* orthorhombic ordered Hf0.25Ti0.75O2 in Immm: PBE computed energy gap 1.97 eV
* rhombohedral Cd1 In1 O4 Sc1 in R3m, neutral vacancy on the Cd sublattice (V_Cd), 28-atom cell, from the pure elements: SevenNet-l3i5 (machine-learned potential) E_form 4.25 eV
* zircon-type ScPO4 in I4_1/amd: PBEsol static dielectric constant κ 11.4
* tetragonal Pd1 Ti1 Zn2(110) surface in P4/mmm, 8.5 Å film: WC (remark: doubtful: it includes the strain energy of another functional's geometry) surface energy 1.58 J/m2
* monoclinic ordered In0.25Ga0.75Se in Cm, 2D slab, 1 layer: RPBE+D3 (remark: doubtful) ionization potential 5.76 eV
* hexagonal ordered In0.5Ga0.5Se in P6_3mc, 2D slab, 1 layer: LDA (remark: doubtful) ionization potential 6.02 eV
* rock salt NaBr(110) surface, 12.6 Å film: LDA computed direct gap Eg,dir 3.448 eV; vs expt.: bulk NaBr (Fm-3m): optical gap 6.7 eV (lowest absorption peak)
* WC-type MoN(11-20) surface, 4.3 Å film: PBEsol E_vac − EF 4.20 eV; vs expt.: MoN (phase not stated): work function 5.33 eV (capacitor top electrode material)
* Zr, (11-20) thin film, about 8 Å thick: WC density of electronic states g(E) within roughly 0.2 eV on either side of the Fermi level 1.190 states/eV per atom
* cubic Li3 Te3 Tl1 in Pm-3m, Cd-on-Tl substitution (Cd_Tl), 1 in 4: PBEsol (remark: doubtful) density of electronic states g(E) within roughly 0.4 eV on either side of the Fermi level 0.393 states/eV per atom
* P-AuBr, 2D slab, 4 layers: PBE+D3 electron effective mass 0.73 mₑ
* orthorhombic ordered PdGe0.5Si0.5(100) surface in Pmn2_1, 5.2 Å film: PBEsol surface energy 1.41 J/m2
* Cs2TlInF6 in Fm-3m: LDA volume per atom 19.5 Å3/atom
* sinoite (Si2N2O), (010) facet, 5.5 Å film: LDA (remark: doubtful: it includes the strain energy of another functional's geometry) surface energy 2.43 J/m2
* Cd3ZnSe4 in Cm, (010) surface, 8.4 Å film: PBEsol mean nearest-neighbour distance 2.502 angstrom, slab thickness between the outermost nuclei 7.100 angstrom, minimum interatomic distance 2.374 angstrom
* orthorhombic ordered GeS0.5Se0.5 in Pmc2_1, 2D slab, 1 layer: HSE06@PBE ionization potential 4.81 eV; vs expt.: GeS0.5Se0.5 (alloy, Pnma): ionisation energy 5.6 eV (XPS)
* ordered AlTe0.5Se0.5, neutral vacancy on the Te sublattice (V_Te) in a sheet, 36-atom cell: PBE (remark: doubtful) electron affinity (EA) 4.14 eV
* SiO2 in Cc, (010) surface, 4.4 Å film: r2SCAN surface energy 0.66 J/m2; vs expt.: SiO2 (amorphous): mean surface energy 0.26 J/m² (296 K, total surface energy, anhydrous, heat of solution)
* monoclinic ordered Ta0.5Nb0.5As0.25P0.75 in Cm: r2SCAN computed E_gap (HOMO-LUMO) 0.000 eV
* Cr3TaCN3 in P3m1: r2SCAN ΔHf -0.44 eV atom⁻¹
* hexagonal Li1 Mg7 in P-6m2, Zr-on-Li substitution (Zr_Li), 25% Zr: PBEsol density of electronic states g(E) within roughly 0.4 eV on either side of the Fermi level 0.454 states/eV per atom
* CsRbTi4C2P2 in I4mm: PET-OMat-S (machine-learned potential) volume per atom 24.4 Å3/atom
* CoFe, (110) film, about 8 Å thick, with Al for the outermost Fe: PBEsol magnetization M 1.22 Bohr magnetons per atom
* orthorhombic Hf1 N1 in Immm: PBE density of electronic states g(E) within roughly 0.4 eV on either side of the Fermi level 0.297 states/eV per atom